B2 La2 N2 Ni1 Rh1 (space group P-4m2, No. 115) by hybrid DFT (HSE06) -> density of states N(E) averaged over approximately E_F ± 0.2 eV 0.210 states/eV per atom, G_H 81.90 GPa, Young's modulus (Voigt–Reuss–Hill average) 211.7 GPa, C11 254.2 GPa, C12 119.7 GPa, C13 121.1 GPa
TiOsFeAl intermetallic (space group F-43m, No. 216) by PBEsol+SOC -> density of states N(E) averaged over approximately E_F ± 0.2 eV 0.853 states/eV per atom, maximum atom-resolved spin moment 0.780 μ_B, magnitude of the largest atomic orbital magnetic moment 0.073 μ_B
PbZnSbF (space group P4/nmm) by DFT (r2SCAN) -> density of states N(E) averaged over approximately E_F ± 0.2 eV 0.130 states/eV per atom
BaAl2SnO6 (space group P4/mmm), at 12 GPa by DFT (LDA) -> density of states N(E) averaged over approximately E_F ± 0.2 eV 0.169 states/eV per atom
Sn2Ge3 (space group R3m) by BEEF-vdW -> density of states N(E) averaged over approximately E_F ± 0.2 eV 0.050 states/eV per atom
V2Pt3 (space group I4/mmm) by DFT (r2SCAN) -> density of states N(E) averaged over approximately E_F ± 0.2 eV 0.639 states/eV per atom
copper indium antimonide (CuInSb) (space group I4mm, No. 107) by rev-vdW-DF2 -> density of states N(E) averaged over approximately E_F ± 0.2 eV 0.433 states/eV per atom
Ti5Cd3 intermetallic (space group Cmmm, No. 65), constrained to the Ti5In3 lattice by DFT (r2SCAN) (remark: doubtful: the average over energy may be far from the value at the Fermi level itself, and can even change the other way) -> density of states N(E) averaged over approximately E_F ± 0.2 eV 1.087 states/eV per atom
Y2ZrIr3 intermetallic (space group P4/mmm, No. 123), -1% isotropic strain within the (001) plane by DFT (r2SCAN) (remark: doubtful) -> density of states N(E) averaged over approximately E_F ± 0.2 eV 0.376 states/eV per atom, total energy per atom referenced to zero strain 3.256 meV/atom
scandium hafnium oxide (Sc2HfO) (space group P63/mmc, No. 194) by OFR2 -> density of states N(E) averaged over approximately E_F ± 0.2 eV 0.807 states/eV per atom
Ta5Bi (space group Cmmm) by hybrid DFT (HSE06) -> density of states N(E) averaged over approximately E_F ± 0.2 eV 0.519 states/eV per atom
HfPdCu intermetallic (space group I4mm, No. 107) by BEEF-vdW -> density of states N(E) averaged over approximately E_F ± 0.2 eV 0.423 states/eV per atom, average electron speed at the Fermi level 4.779 10⁵ m/s
NpS (neptunium monosulfide) (space group Fm-3m, No. 225), +1.6% isotropic strain within the (001) plane by hybrid DFT (HSE06) (remark: doubtful: the cells may be in different spin or electronic states, so their differences needn't come from the stated change) -> density of states N(E) averaged over approximately E_F ± 0.2 eV 0.894 states/eV per atom, spin polarization ratio near the Fermi energy 65.89 %, maximum atom-resolved spin moment 3.779 μ_B, total energy per atom referenced to zero strain -35.68 meV/atom, ⟨σ_∥⟩ (tension positive) 2.350 GPa [lab value: unstrained NpS (NaCl type, Fm-3m): ordered moment = 0.9 μB (for Np)]
Heusler TiCo2Al (space group Fm-3m, No. 225), +3% axial strain in the [001] direction by r2SCAN-L -> density of states N(E) averaged over approximately E_F ± 0.2 eV 0.369 states/eV per atom, average electron speed at the Fermi level 3.365 10⁵ m/s, spin polarization ratio near the Fermi energy 99.75 %, maximum atom-resolved spin moment 0.660 μ_B [lab value: unstrained TiCo2Al (Fm-3m): ordered moment = 0.35 μB (for Co)]
Cr7Ge (space group Pm-3), +2% biaxial strain in the (111) plane by mBEEF -> density of states N(E) averaged over approximately E_F ± 0.2 eV 0.784 states/eV per atom
W2CoAl3 (space group R-3m) by DFT (PBEsol) -> density of states N(E) averaged over approximately E_F ± 0.2 eV 0.308 states/eV per atom